CdHgS4Zn2 in I-4 by hybrid DFT (HSE06) => calculated electronic band gap 2.0 eV
MgZn3O4 in Pmmm by DFT (PBEsol) => calculated electronic band gap 1.2 eV; vs experiment: MgZn3O4 (alloy, P63mc): band gap = 3.83 eV (film, optical absorption)
S3SeSnW (110) surface in Imm2, t_film = 5.1 Å by DFT (PBEsol) => calculated electronic band gap 0.0 eV
Ca3Sn in P63/mmc by SOGGA => calculated electronic band gap 0.0 eV